- Zr3S in I-4: PET-OMat-S (machine-learned potential) lowest Γ-point phonon frequency excluding acoustic modes (imaginary reported as negative) 64.96 cm^-1
- LaRhPd2Al4 in R-3m, neutral Al-on-Rh antisite defect (AlRh), 32-atom cell: WC D(E) averaged from about 0.4 eV below to about 0.4 eV above EF 0.472 states/eV per atom
- ThAu2In in Fm-3m: rev-vdW-DF2 (remark: doubtful: it includes the strain energy of another functional's geometry) ΔHf -0.7 eV/atom
- Rh4Pd in Immm, (001) slab, 20.2 Å film: vdW-DF3-opt1 (remark: doubtful: it includes the strain energy of another functional's geometry) E_surf 2.9 J/m²
- Ga2Se2Te in I41md, Pt atom occupying a Ga lattice site (PtGa), 1 in 16: PBEsol total spin moment ms of the cell 1 μ_B, maximum site-projected spin moment 0.282 μ_B
- SrLa2S2F4 in I4/mmm, (100) slab, 6.0 Å film: HISS EA 2.6 eV
- NaCl-type ScAs, (001) slab, 13.5 Å film: r²SCAN+SOC (remark: doubtful: it includes the strain energy of another functional's geometry) E_surf 0.7 J/m²
- δ-YH2 in Fm-3m: vdW-DF2 volume 12 Å³/atom [observed: volume 12.02 Å³/atom (diffraction)]
- zircon-type ScVO4 in I41/amd, (110) slab, 4.8 Å film: r2SCAN ionization potential (IP) 8.1 eV
- Rb3Te2Se in P3: PBEsol (remark: doubtful: the cell and its end members may not have kept one structure) E_mix (ref. RbSe and RbTe, both P-62m) 6.938 meV/atom
- Pt2Te2Se3S5 in P1: r²SCAN+rVV10 ΔHf -0.2 eV/atom
- In4Se3S2 in C2/m, Si atom occupying an In lattice site (SiIn) (next to 3 S and 3 Se), 1 in 12: r2SCAN lattice parameter along the a axis 13.44 Å, unit-cell parameter b 3.926 Å, unit cell dimension c 9.864 Å, ⟨dNN⟩ (dopant site, 6-fold coordination) 2.710 Å, per-atom volume change ΔV/V0 -0.423 %
- Pt5NiGeSi2 in I-4m2, (100) surface, 3.9 Å film: PBEsol E_surf 1.5 J/m²
- stannite Cu2ZnGeTe4: r2SCAN lattice parameter along the a axis 6.035 Å, unit cell dimension c 11.96 Å [observed: a = 5.95, c = 11.89 Å (powder X-ray diffraction)]
- SrAg5Se4 in Immm: PBEsol lowest Γ-point phonon frequency excluding acoustic modes (imaginary reported as negative) 32.48 cm^-1
- ScCu2Al in Fm-3m, (110) surface, 8.7 Å film: LDA (VWN) (remark: doubtful: it includes the strain energy of another functional's geometry) E_surf 1.8 J/m²